Calculated properties

crystal, symmetry, system, theory, remark, result, measured
FeCaF4, No. 140, -1.2% biaxial strain in the (001) plane, MACE-MPA-0 (machine-learned potential), -, elastic strain energy 1.576 meV/atom; average in-plane stress (tensile positive) -1.634 GPa, -
GeSi13, No. 160, +1% biaxial strain in the (0001) plane, GFN1-xTB (tight binding), -, electron effective mass 0.35 mₑ, -
CaMgH4, P21/m, -2.25% biaxial strain in the (010) plane, SCAN, -, calculated energy gap 2.66 eV, -
SrMn2Si2O8, P1, -, PBE+U, -, cell volume per atom 13.8 Å^3/atom, -
Nb2Ta2HfN5, No. 107, +1.5% biaxial strain in the (001) plane, PBEsol, doubtful, density of states within about 0.2 eV of the Fermi energy 0.390 states/eV per atom; elastic strain energy 11.56 meV/atom, -
ordered Ge0.5Si0.5CrSe3, No. 146, -, revPBE, -, magnetization M 0.60 μB per atom, -
AlGaInAs3, No. 156, -, PET-OMat-S (machine-learned potential), -, G_VRH 31.83 GPa; Young's modulus E in the Hill approximation 80.54 GPa; elastic stiffness c11 101.0 GPa; elastic stiffness c12 38.15 GPa; elastic stiffness c13 29.26 GPa; elastic stiffness c33 119.6 GPa, -
copper gallium oxide (CuGaO2), No. 156, -, SevenNet-l3i5 (machine-learned potential), -, lowest optical-branch frequency at the BZ center (negative for an imaginary mode) 54.40 1/cm, -
zinc-blende Si0.5Ge0.5, -, -1.5% biaxial strain in the (001) plane, PBE, -, lowest optical-branch frequency at the BZ center (negative for an imaginary mode) 407.0 1/cm, -
BiSb6, No. 12, -, MACE-MPA-0 (machine-learned potential), -, G_VRH 13.70 GPa; Young's modulus E in the Hill approximation 35.97 GPa, -
Zn3HgCd2S6, No. 156, on the lattice of Cd2HgZn3Se6, HSE06@PBE, -, calculated min. direct gap 1.459 eV, -
ordered PbMnP0.5As0.5, No. 99, on the lattice of Na2Mn2PAs, PBEsol, -, density of states within about 0.2 eV of the Fermi energy 0.822 states/eV per atom; maximum spin magnetic moment on a single atom 2.096 μB, -
Nb2TaZr2N5, No. 160, -, AM05, -, density of states within about 0.2 eV of the Fermi energy 0.413 states/eV per atom, -
AlB3P4, No. 187, -, PET-OMat-S+D3(BJ) (machine-learned potential), -, formation enthalpy 0.47 eV per atom, -
Al4CuRh, No. 123, -, PET-OMat-S (machine-learned potential), -, cell volume per atom 16.7 Å^3/atom, -
PdCoMn, No. 107, -, PBEsol, -, magnetization M 0.00 μB per atom, -
tin monoxide (SnO), No. 31, -, PBE0@PBE, -, calculated min. direct gap 3.212 eV, SnO (P4/nmm): smallest direct gap 2.27 eV
ordered Hg0.5Zn0.5Te, No. 156, -, PBE, -, cell volume per atom 33.5 Å^3/atom, -
NaRb5Se3, No. 189, -, PBE, -, electron effective mass 0.26 mₑ, -
Cu4Ag2Ni, No. 107, -4.5% biaxial strain in the (001) plane, vdW-DF-C09, -, density of states within about 0.2 eV of the Fermi energy 0.370 states/eV per atom, -
WTaCN, No. 157, -, PET-OMAD-S (machine-learned potential), -, elastic stiffness c44 221.1 GPa; Poisson's ratio (Hill) 0.233; longitudinal acoustic velocity (polycrystalline average) 6.441 km/s; transverse sound velocity vt of the polycrystalline aggregate 3.798 km/s; Debye temperature (elastic) 571.8 K, -
VW2CN2, Cm, "+3% biaxial strain in the (010) plane, other dimensions held", r²SCAN, -, density of states within about 0.2 eV of the Fermi energy 0.362 states/eV per atom, -
InSc2N3, No. 71, -2.4% biaxial strain in the (001) plane, HSE06, -, calculated min. direct gap 2.694 eV, -
ZnSiN2, P3m1, -, PBEsol, doubtful, formation enthalpy -0.56 eV per atom, -
PTaF8, No. 65, at 1.5 GPa, HSE06@PBE, -, calculated min. direct gap 4.004 eV, -
CuAuSn8, C222, -, PBEsol, -, formation enthalpy -0.07 eV per atom, -
ZrSnSr2O6, No. 25, at 4 GPa, MACE-MPA-0 (machine-learned potential), -, cell volume per atom 14.0 Å^3/atom, -
epsilon-titanium hydride, -, +1.6% biaxial strain in the (001) plane, vdW-DF2, -, cell volume per atom 7.7 Å^3/atom, unstrained TiH2 (I4/mmm): volume 7.25 Å³/atom (diffraction)
AsSbSTe2, -, isolated sheet, PBE+D3(BJ), -, harmonic average of the effective mass of holes over crystal directions 0.605 mₑ, -
Sc4YN5, No. 166, -, PBE, -, bulk modulus 188 GPa, -
hexagonal Laves phase zirconium dialuminide, -, at 4.5 GPa, r²SCAN, -, cell volume per atom 17.0 Å^3/atom, -
PdPtS4, -, "isolated sheet, +3% biaxial strain in its plane", PBE0@PBE, -, ionisation energy 7.06 eV, -